Within r²SCAN, Ba3Ga2Sb4 [C2/c] is found to have a r²SCAN energy gap without spin-orbit interaction of 0.58 eV. Within r²SCAN, AgBr8KLa2 [P2/m] is found to have a r²SCAN energy gap without spin-orbit interaction of 2.97 eV. Within r²SCAN, Th(SO4)2·9H2O [P21/m] is found to have a r²SCAN energy gap without spin-orbit interaction of 5.69 eV. Within r²SCAN, Mo3Se2Te6W [P3m1] is found to have a r²SCAN energy gap without spin-orbit interaction of 0.20 eV. BaAl(BO3)F2 [P-62c] was studied in r²SCAN, where its r²SCAN energy gap without spin-orbit interaction equals 7.20 eV. Experiment gives it an optical gap of 7.52 eV (UV absorption edge). BaMg2BiSb [P3m1] was studied in r²SCAN, where its r²SCAN energy gap without spin-orbit interaction equals 1.11 eV. Ca2HfO6Zr [P21/c] was studied in r²SCAN, where its r²SCAN energy gap without spin-orbit interaction equals 4.77 eV. Ba2Lu2O5 [Ima2] was studied in r²SCAN, where its r²SCAN energy gap without spin-orbit interaction equals 2.61 eV. NaBa2IO6 [Fm-3m] was studied in r²SCAN, where its r²SCAN energy gap without spin-orbit interaction equals 3.26 eV. C13H22N2O2 [P-1] was studied in r²SCAN, where its r²SCAN energy gap without spin-orbit interaction equals 4.89 eV. CaLaNS [R3m] was studied in r²SCAN, where its r²SCAN energy gap without spin-orbit interaction equals 2.25 eV. Within r²SCAN, Nb2OsPtSn2 [I-42d] is found to have a r²SCAN energy gap without spin-orbit interaction of 0.67 eV. Within r²SCAN, Al2H4O9Si2 [Cc] is found to have a r²SCAN energy gap without spin-orbit interaction of 5.94 eV. Within r²SCAN, I4PdTl2 [P4/mmm] is found to have a r²SCAN energy gap without spin-orbit interaction of 0.61 eV. C13H19ClO4 [P21] was studied in r²SCAN, where its r²SCAN energy gap without spin-orbit interaction equals 4.63 eV. AsF4Na [P21/c] was studied in r²SCAN, where its r²SCAN energy gap without spin-orbit interaction equals 5.66 eV. C3H6N4O [P21/c] was studied in r²SCAN, where its r²SCAN energy gap without spin-orbit interaction equals 4.83 eV. Within r²SCAN, KMg2N4Re [Pmn21] is found to have a r²SCAN energy gap without spin-orbit interaction of 2.78 eV. Within r²SCAN, IrSSb [Pbca] is found to have a r²SCAN energy gap without spin-orbit interaction of 1.43 eV. F5LiTh [I41/a] was studied in r²SCAN, where its r²SCAN energy gap without spin-orbit interaction equals 7.38 eV. NbO5P [Cc] was studied in r²SCAN, where its r²SCAN energy gap without spin-orbit interaction equals 3.67 eV. AuCs3F6 [P4/mnc] was studied in r²SCAN, where its r²SCAN energy gap without spin-orbit interaction equals 1.78 eV. O3Rb3SeV [R3c] was studied in r²SCAN, where its r²SCAN energy gap without spin-orbit interaction equals 3.33 eV. Within r²SCAN, P2Se3 [P21/c] is found to have a r²SCAN energy gap without spin-orbit interaction of 1.93 eV.